DFT results

When Ni$_{2}$Pt$_{5}$Co$_{2}$Pd (No. 10) (+2% uniaxial strain along [100]) is calculated with PBEsol, the magnetic moment is 0.70 Bohr magnetons per atom.
When Co$_{2}$U (No. 227) is calculated with optB86b-vdW, the magnetic moment is 0.23 Bohr magnetons per atom.
We ran LDA on CePt2Zn3 (P6/mmm) (-3% biaxial strain in the (0001) plane) and found that its magnetic moment is 0.00 Bohr magnetons per atom.
When Co$_{4}$NiGe$_{2}$ (No. 166) (+1.5% biaxial strain in the (0001) plane, other dimensions held) is calculated with HSE06, the magnetic moment is 0.96 Bohr magnetons per atom.
When ScCr2Ge2 (I4/mmm) is calculated with r2SCAN+SOC, the magnetic moment is 0.00 Bohr magnetons per atom.
We ran PBEsol on Ru$_{3}$Fe (No. 139) (remark: not the ground state) and found that its magnetic moment is 0.24 Bohr magnetons per atom.
When SnFe$_{3}$ (No. 194) (+1% uniaxial strain along [1-100]) is calculated with PBEsol, the magnetic moment is 1.65 Bohr magnetons per atom. Experiment gives SnFe3 (P63/mmc) a net moment of 1.7 μB/atom (at 2 K, by SQUID magnetometry, on a single crystal).
When Sn$_{2}$Cu$_{3}$Co$_{3}$ (No. 47) is calculated with BLYP, the magnetic moment is 0.11 Bohr magnetons per atom.
We ran LAK on FeKO$_{3}$ (No. 148) and found that its magnetic moment is 0.00 Bohr magnetons per atom.
When C$_{8}$H$_{32}$B$_{6}$CrO$_{2}$ (No. 14) (at 4.5 GPa) is calculated with TASK (remark: not the ground state; doubtful: the run may have ended in a false, metastable or unconverged electronic or spin state), the magnetic moment is 0.04 Bohr magnetons per atom.
We ran MS-B86bl on AlFe$_{3}$ (No. 225) (+1.5% uniaxial strain along [110]) (remark: doubtful: the cells may differ in a second way, such as a distortion that only some of them made, so their differences needn't come from the stated change) and found that its magnetic moment is 1.70 Bohr magnetons per atom. Experiment gives unstrained AlFe3 (Fm-3m) a saturation moment per atom of 1.3 μB.
When MgMnTeO6 (P312) (at 8 GPa) is calculated with PBEsol+SOC (remark: not the ground state), the magnetic moment is 0.33 Bohr magnetons per atom.